Computed values

Pb6S5Se(100) in C2/m, No. 12, 6.3 Å film / PBE / E_vac − E_F 4.05 eV
ZrVP in Pnma, (100) surface, 6.6 Å film / PBEsol / E_vac − E_F 4.60 eV
LaMnAs(100) in P4/nmm, No. 129, 8.0 Å film / PBEsol / E_vac − E_F 2.72 eV
CoAl3(111) in Pm-3m, No. 221, 6.5 Å film / PBE / E_vac − E_F 4.37 eV
Bi, (0001) film, about 8 Å thick, with Sb for the outermost Bi / PBE (remark: doubtful) / E_vac − E_F 4.69 eV
MnP-type PdSi in Pnma, (010) surface, 3.5 Å film / PBEsol / E_vac − E_F 4.66 eV
BaCoFeAs2(100) in I-4m2, No. 119, 3.9 Å film / PBEsol (remark: doubtful) / E_vac − E_F 4.34 eV
Fe3Ni2(100) in C2/m, No. 12, 5.7 Å film / PBEsol / E_vac − E_F 4.72 eV
SrLa, thin (11-20)-oriented layer, about 8 Å thick / PBEsol / E_vac − E_F 2.66 eV
ZrSnSe4 in P2/m, sheet, 2 layers / PBE+D3(BJ) / E_vac − E_F 5.84 eV
W2Mo(010) in Fmmm, No. 69, 11.1 Å film / PBEsol / E_vac − E_F 4.77 eV
TaSnSe4 in P2/m, No. 10, freestanding sheet, 2 layers / rev-vdW-DF2 / E_vac − E_F 5.55 eV
W2MoSi6(001) in C222, No. 21, 6.6 Å film / PBEsol / E_vac − E_F 4.45 eV
PbSn3O8(010) in Cmmm, No. 65, 3.5 Å film / revPBE+D3(BJ) / E_vac − E_F 6.36 eV
trigonal Te(0001) in P3121, No. 152, 7.9 Å film / PBEsol / E_vac − E_F 4.96 eV; vs observed: Te (P3121): work function 4.72 eV
Pt, thin (001)-oriented layer, about 10 Å thick, with Rh for the outermost Pt / PBEsol / E_vac − E_F 5.25 eV
nickeline (NiAs) in P63/mmc, No. 194, (11-20) surface plane, 9.1 Å film / revPBE / E_vac − E_F 4.65 eV
C, freestanding sheet / PBE / E_vac − E_F 4.24 eV
rock-salt InN(001), 11.6 Å film / PBE / E_vac − E_F 4.25 eV
MnGa2S4, substitutional copper impurity at the manganese site in a sheet, 1 in 4 / LDA (remark: doubtful) / E_vac − E_F 5.95 eV
C54 TiSi2 in Fddd, (001) surface, 4.3 Å film / PBE / E_vac − E_F 3.95 eV; vs observed: TiSi2 (Fddd): work function 3.95 eV
ZnSnN2(11-20) in P-6m2, No. 187, 5.5 Å film / PBE / E_vac − E_F 4.65 eV; vs observed: ZnSnN2 (Pna21): work function 4.04 eV (film, (001) face, UPS)
MnP-type ZrTe(100), 11.1 Å film / PBE / E_vac − E_F 4.53 eV
Fe2CoPd(001) in Cmcm, No. 63, 6.1 Å film / PBEsol / E_vac − E_F 4.84 eV